First-principles data

PBEsol+D3(BJ) predicts that the (100) surface of AgCl (space group P42/mnm) (10.6 Å film) has an electron affinity of 4.84 eV. Experiment gives AgCl (Fm-3m) an electron affinity of 3 eV.
LAK predicts that the neutral point defect B_i in cubic Pd7Rh (space group Fm-3m) (calculated in a cell of 32 atoms) has a density of states within about 0.4 eV of the Fermi level of 1.460 states/eV per atom.
HISS gives the (0 1 0) facet of orthorhombic SnCdTlKTe4 (space group I222) (film thickness 4.2 Å) an ionization potential of 6.05 eV.
rVV10 predicts that monoclinic diindium pentatelluride (In2Te5) (space group C2/m) has a formation energy of -0.19 eV per atom. As measured, In2Te5 (phase not stated) has a formation enthalpy of -175.3 kJ/mol, or -0.2596 eV/atom (298.15 K).
r²SCAN+SOC gives the point defect Cd_In (site 1 of 2) in tetragonal In3Pd12Pt (space group P4/mmm) (site fraction 1/6) (remark: doubtful: it includes the strain energy of another functional's geometry) a substitution energy of 0.79 eV.
HSE06+D3(BJ) predicts that monoclinic V2NiSe6 (space group C2/m) (remark: doubtful: it includes the strain energy of another functional's geometry) has a formation energy of -0.61 eV per atom.
hybrid DFT (HSE06) predicts that the point defect Cd_Au in cubic GaAu2Zr (space group Fm-3m) (site fraction 1/16) has a substitution energy of 1.05 eV.
DFT (r2SCAN) predicts that monoclinic Ag2PtPdO4 (space group P2/m) has a bulk modulus of 139 GPa.
HISS predicts that the neutral point defect Pd_Ni (4-fold site) in tetragonal Ni3PdLa2As4 (space group P-4m2) (calculated in a cell of 30 atoms) has a density of states within about 0.4 eV of the Fermi level of 0.308 states/eV per atom.
r²SCAN+SOC predicts that tetragonal ZnLiRuZr3 (space group I4/mmm) has a density of states within about 0.4 eV of the Fermi level of 0.681 states/eV per atom and an energy of mixing from Zr3RuZn2 and Zr3RuLi2 in the P4/mmm structure of -44.18 meV/atom.
DFT (r2SCAN) gives the (0 0 1) facet of vanadium dioxide(R) (film thickness 4.2 Å) a largest spin moment on one atom of 0.916 μB.
BLYP predicts that γ-CuI (space group F-43m) has a calculated smallest direct gap of 1.156 eV. Experimentally, it has a band gap of 2.95 eV.
optB88-vdW gives monoclinic NaSbSe2 (space group C2/m) a calculated band gap of 0.70 eV. As measured, NaSbSe2 (Fm-3m) has a band gap of 1.3 eV (298 K, approximate).
HISS gives a neutral V vacancy (next to 4 Ta and 4 V) in TaV2Ru (space group F-43m) (32-atom cell) a density of states within about 0.4 eV of the Fermi level of 0.634 states/eV per atom.
hybrid DFT (HSE06) predicts that the (1 0 1) facet of tetragonal calcium chloride (film thickness 6.9 Å) has a mean distance to the nearest neighbour of 2.660 Å, a distance between the film's outermost nuclei of 5.564 Å and a shortest distance between two atoms of 2.637 Å.
r²SCAN+D3(BJ) predicts that a two-dimensional crystal of monoclinic Nb2TiSnS8 (space group C2) (number of layers: 2) has a density of states within about 0.2 eV of the Fermi level of 0.397 states/eV per atom.
DFT (r2SCAN) predicts that the (1 1 0) facet of orthorhombic Al2PdPtBa (space group Cmme) (film thickness 6.7 Å) has a mean distance to the nearest neighbour of 2.661 Å, a distance between the film's outermost nuclei of 4.854 Å and a shortest distance between two atoms of 2.472 Å.
AM05 gives the (0 1 0) facet of orthorhombic Co2La2Mg (space group Immm) (film thickness 8.6 Å) a density of states within about 0.2 eV of the Fermi level of 1.195 states/eV per atom.
DFT (r2SCAN) predicts that the neutral point defect V_Ga (site 3 of 3) in tetragonal Ga3MgCa4 (space group P4/mmm) (calculated in a cell of 32 atoms) has a density of states within about 0.4 eV of the Fermi level of 0.495 states/eV per atom.
vdW-DF3-opt1 gives cubic BaSnO3 (space group Pm-3m) a bulk modulus of 148 GPa. When BaSnO3 (Pm-3m) is measured, the bulk modulus is 176 GPa (cubic perovskite, powder, 300 K, high-pressure synchrotron x-ray diffraction).
vdW-DF-C09 gives the (10-10) facet of hexagonal Pd2IrLa3Mg3 (space group P-62m) (film thickness 13.0 Å) a work function of 2.28 eV.
HISS gives hexagonal HfLa3Sb5 (space group P6_3/mcm) a density of states within about 0.4 eV of the Fermi level of 0.239 states/eV per atom.
rVV10 gives triclinic Co2Se2BrCl (space group P-1) (remark: doubtful: it relaxed to a cell whose proportions differ from the given one's by over 8%) a bulk modulus of 40 GPa.
hybrid DFT (HSE06) gives the neutral point defect V_Hf (site 2 of 4) in monoclinic TaHf4C3N2 (space group Cm) (calculated in a cell of 30 atoms) a density of states within about 0.4 eV of the Fermi level of 0.150 states/eV per atom.
MACE-MPA-0+D3(BJ) (machine-learned potential) predicts that the (10-11) surface of HoOF (space group R-3m) (9.7 Å film) has a surface energy of 1.58 J/m².
HSE03 predicts that the (010) surface of Tl2ZrSe3 (space group P21/m) (6.0 Å film) has an ionization potential of 5.64 eV.
hybrid DFT (HSE06) predicts that monoclinic Nb2PdS2Se4 (space group C2/m) has a calculated band gap of 0.00 eV.
DFT (r2SCAN) gives hexagonal AlMoNbC (space group P6_3mc) a lattice constant a of 3.070 Å and a lattice constant c of 13.60 Å.
HISS gives the neutral point defect In_Ga (site 1 of 3) in trigonal Ga3In3S2Se4 (space group P3m1) (calculated in a cell of 36 atoms) a calculated widest gap near the Fermi level of 1.238 eV and a calculated gap between filled and empty levels of 1.238 eV.
DFT (PBEsol) predicts that the (1 1 0) facet of tetragonal Al3Rh2Nb (space group P4/mmm) (film thickness 4.2 Å) has a surface energy of 2.02 J/m².
SG4 predicts that a film, in (001) orientation, of strontium nitride fluoride (Sr2NF) (~13 Å thick) has an ionization potential of 2.35 eV.
r²SCAN+D3(BJ)-ATM gives the neutral point defect V_In (site 2 of 3) in trigonal In3CuAg4 (space group P3m1) (32-site supercell, all Δμ = 0 relative to the elemental phases) (remark: doubtful: it includes the strain energy of another functional's geometry) a formation energy of 0.45 eV.